Computed values

r²SCAN run on Ta2TiWCo8 (P-4m2, #115) finished: cell volume per atom = 12.6 A^3/atom
MS2 run on rock-salt NbC (Fm-3m) finished: cell volume per atom = 11.1 A^3/atom; vs measured: volume = 11.16 Å³/atom (diffraction)
MACE-MPA-0 (machine-learned potential) run on Sc2GaAlN4 (I-4, #82), ε_[110] = -3%, uniaxial finished: cell volume per atom = 12.7 A^3/atom
MACE-MPA-0 (machine-learned potential) run on RuAg2Cu3 (P3m1, #156), +2.4% (0001) biaxial strain finished: cell volume per atom = 14.9 A^3/atom
rev-vdW-DF2 run on MoW3Te8 (Imm2, #44), +2% (010) biaxial strain finished: cell volume per atom = 26.2 A^3/atom
CHGNet 0.3.0 (machine-learned potential) run on Ni2MnGa (I4/mmm, #139) finished: cell volume per atom = 12.2 A^3/atom
GGA-PBEsol run on InCrO2 (C2/m, #12), -0.75% (010) biaxial strain finished: cell volume per atom = 12.3 A^3/atom
GGA-PBEsol run on Zr8FeCoZn2 (I4/mmm, #139) finished: cell volume per atom = 18.6 A^3/atom
GGA-PBEsol run on Hf3Pd2Pb3 (P-62m, #189) finished: cell volume per atom = 20.7 A^3/atom
MS1 run on ZrPo (P63/mmc), +1% uniaxial strain along [1-100] finished: cell volume per atom = 25.5 A^3/atom; vs measured: unstrained ZrPo (P63/mmc): volume = 24.30 Å³/atom (diffraction)
PET-OMat-S (machine-learned potential) run on InGeP (P3m1, #156), -0.75% (0001) biaxial strain finished: cell volume per atom = 25.4 A^3/atom
Stillinger-Weber (force field) run on HgZn4S2Se3 (R3m, #160), -2.4% (10-10) biaxial strain finished: cell volume per atom = 22.0 A^3/atom
r²SCAN run on Nb2WVO8 (Cmmm, #65) (remark: not the ground state) finished: cell volume per atom = 11.3 A^3/atom
rVV10 run on Sn3HfSSe7 (Cm, #8) finished: cell volume per atom = 26.6 A^3/atom
r²SCAN run on cubic spinel Ge3N4, -1.6% (110) biaxial strain finished: cell volume per atom = 9.7 A^3/atom
HSE06 run on LuScMn4C4 (F222, #22) finished: cell volume per atom = 10.7 A^3/atom